Calculated properties

When tetragonal Al3PdSr (#107) is calculated with hybrid DFT (HSE06), the average volume per atom is 20.9 Å³/atom.
We ran DFT-PBEsol on orthorhombic CaCu2GaY (#44) and found that its average volume per atom is 19.3 Å³/atom.
We ran DFT (LDA) on cubic PtSbSe (#198) and found that its average volume per atom is 21.1 Å³/atom.
When orthorhombic InO2Y (#47) is calculated with DFT-PBEsol, the average volume per atom is 14.2 Å³/atom.
When trigonal CoFe3MnPd (#156) is calculated with hybrid DFT (HSE06), the average volume per atom is 13.6 Å³/atom.
When orthorhombic Al5Ir6Li (#65) (uniaxial strain ∥ [001]: +1.5%) is calculated with PET-OMat-S (machine-learned potential), the average volume per atom is 13.5 Å³/atom.
We ran DFT-PBEsol on SnSe (P63/mmc) and found that its average volume per atom is 26.5 Å³/atom. In experiments on SnSe (Fm-3m), the volume is 27.27 Å³/atom (diffraction).
We ran DFT-PBEsol on hexagonal CuK2 (#191) and found that its average volume per atom is 34.4 Å³/atom.